According to GGA-PBEsol, Pd$_3$Au$_3$Sn$_2$ (Pmm2) (-2.4% biaxial (001) strain at constant perpendicular cell length) has an average DOS within approximately ±0.2 eV of the Fermi level of 0.392 states/eV per atom, a strain energy per atom of 22.55 meV per atom and an average in-plane stress (σ$_{xx}$ + σ$_{yy}$)/2 (tensile > 0) of -9.225 GPa.
According to PET-OMat-S (machine-learned potential), Mo3RuPd2Si3 (P3m1) has an atomic volume of 17 Å³ per atom.
At the PBE+D3(BJ) level, SnPt$_2$S$_6$ (P$\bar{3}$m1) ((0001) in-plane biaxial strain of +2%) shows a strain component in the direction normal to (0001) of -2.998 %.
At the vdW-DF level, MgZnSn$_2$O$_6$ (Pm) (uniaxial [010] strain of +1.5%) (remark: doubtful) shows a hole effective mass m$_h$* harmonically averaged over directions of 1.084 mₑ.
At the optB88-vdW level, AsP$_3$ (Cm) (remark: without LO-TO splitting) shows a top zone-centre optical mode of 424 cm-1.
According to r²SCAN, CoNi$_4$Si$_{10}$ (I4/m) ((001) in-plane biaxial strain of -1%) has an average DOS within approximately ±0.4 eV of the Fermi level of 0.190 states/eV per atom and an average in-plane stress (σ$_{xx}$ + σ$_{yy}$)/2 (tensile > 0) of -2.343 GPa.
According to GGA-PBEsol, YCuTe$_2$ (P3m1) has a lowest zone-center optical phonon frequency (negative if imaginary) of 70.80 cm-1.
At the WC level, ordered PtGe$_{0.5}$Si$_{0.5}$ (P2$_1$/m) (remark: doubtful: it includes the strain energy of another functional's geometry) shows a ΔE$_f$ of -0.6 eV per atom.
According to GGA-PBE, ordered In$_{0.5}$Ga$_{0.5}$P (P3m1) has a single-crystal elastic constant C33 of 147.0 GPa, a single-crystal elastic constant C44 of 31.49 GPa, a Poisson's ratio (Voigt–Reuss–Hill average) of 0.252, an empirical-model Hv of 5.708 GPa, a longitudinal sound velocity v$_l$ (polycrystalline) of 5.124 km s⁻¹ and a transverse elastic wave velocity in the polycrystal of 2.952 km s⁻¹.
At the GGA-PBE level, SnSiC2 (P-4m2) shows an atomic volume of 13 Å³ per atom.
At the MACE-MPA-0 (machine-learned potential) level, ScGdCuO$_4$ (Cmcm) shows a ΔE$_f$ of -2.7 eV per atom.
At the DFT-LDA level, ordered Mg$_{0.8}$Cd$_{0.2}$O (Immm) shows a ΔE$_f$ of -2.7 eV per atom.
According to GGA-PBEsol, Ba$_2$VNbO$_6$ (P4/mmm) (uniaxial [001] strain of +1.5%) has a net magnetization of 0.2 μB/atom.
At the GGA-PBE level, L10 AuNi shows a single-crystal elastic constant C13 of 158.7 GPa, a single-crystal elastic constant C33 of 160.7 GPa, a single-crystal elastic constant C44 of 92.22 GPa, a maximum atom-resolved spin moment of 0.372 μB, an orientationally averaged unscreened plasma frequency of 5.609 eV and a basal-plane Drude plasma energy ħω_p of 5.525 eV.
At the PET-MAD-S 1.6+D3(BJ) (machine-learned potential) level, Bi$_2$Sb$_4$Se$_2$Te$_7$ (Cm) ((100) in-plane biaxial strain of +3%) shows an atomic volume of 34 Å³ per atom.
At the mBJ level, Pb$_3$CdSe$_2$Te$_2$ (R3m) shows a calculated band gap of 1.0 eV.
According to GGA-PBE, ReSSe (P6$_3$mc) has an average DOS within approximately ±0.2 eV of the Fermi level of 0.719 states/eV per atom.
At the GGA-PBEsol level, Cd4SSe2Te (P3m1) (P3m1 order with 20% unlike pairs) shows an E − E(P3m1 order, 40% unlike pairs) of 0.561 meV per atom.
When Si3N4 (amorphous) is measured, the band gap is 5.0 eV (stoichiometric). At the HSE06@PBE level, β-Si3N4 (P63/m) (started as P63/m) shows a calculated band gap of 5.8 eV.
Experiment gives NiFe (P4/mmm) a volume of 11.49 Å³/atom (diffraction). At the GGA-PBEsol level, tetrataenite (NiFe) shows an atomic volume of 11 Å³ per atom.
According to GGA-PBE, IrCo$_3$ (Cmc2$_1$) (+1.6% biaxial (001) strain at constant perpendicular cell length) has an average DOS within approximately ±0.2 eV of the Fermi level of 1.096 states/eV per atom, a spin polarisation of the electronic states near the Fermi level of -31.66 %, a maximum atom-resolved spin moment of 1.793 μB and an average in-plane stress (σ$_{xx}$ + σ$_{yy}$)/2 (tensile > 0) of 7.842 GPa.
At the GGA-PBE level, ordered NbS$_{1.75}$Se$_{0.25}$ (Cm) shows a calculated band gap of 0.0 eV.
At the GGA-PBEsol level, face-centered cubic Tl ([001]–[110] shear strain: +3%) shows an average DOS within approximately ±0.2 eV of the Fermi level of 0.526 states/eV per atom, a Fermi-surface average of v$_F$ of 11.77 10⁵ m/s, a strain energy per atom of 0.960 meV per atom and a stress in shear of 0.190 GPa.
At the PBE+U level, RbNiNb$_2$O$_7$ (Pmc2$_1$) shows a net magnetization of 0.3 μB/atom.
In the lab, GaAs (F-43m) shows a band gap of 1.42 eV (cubic, direct). At the GGA-PBE level, zinc-blende GaAs (F$\bar{4}$3m) (remark: doubtful: the gap is so narrow that the bands may be crossed or inverted) shows a calculated minimum direct band gap of 0.061 eV.
At the GGA-PBEsol level, Nb2Ti3W3N8 (P3m1) (+3% biaxial strain in the (0001) plane, other dimensions held) shows an average DOS within approximately ±0.4 eV of the Fermi level of 0.364 states/eV per atom, a strain energy per atom of 42.08 meV per atom and an average in-plane stress (σ$_{xx}$ + σ$_{yy}$)/2 (tensile > 0) of 21.24 GPa.
At the PET-OMat-S (machine-learned potential) level, trigonal Y$_2$O$_2$S ((11$\bar{2}$0) in-plane biaxial strain of -1%) shows an atomic volume of 16 Å³ per atom.
At the rev-vdW-DF2 level, PtZnO$_2$ (P4/nmm) ((001) in-plane biaxial strain of -2.25%) shows an atomic volume of 12 Å³ per atom.
According to GGA-PBEsol, Li$_4$SrSe$_2$Br$_2$ (P4/mmm) has a hole effective mass m$_h$* harmonically averaged over directions of 0.767 mₑ.
At the GGA-PBEsol level, NaMg4LaSb4 (P2/m) shows an electron effective mass m* of 0.31 mₑ.
In the lab, unstrained BaZrO3 (cubic perovskite, Pm-3m) shows a smallest direct gap of 5.3 eV (Gamma-Gamma). According to HSE06@PBE, cubic BaZrO$_3$ ((110) in-plane biaxial strain of +1.6%) has a calculated minimum direct band gap of 5.030 eV.
At the GGA-PBEsol level, Nb2W2Mo (C2/m) (-2% biaxial strain in the (001) plane) shows an atomic volume of 16 Å³ per atom.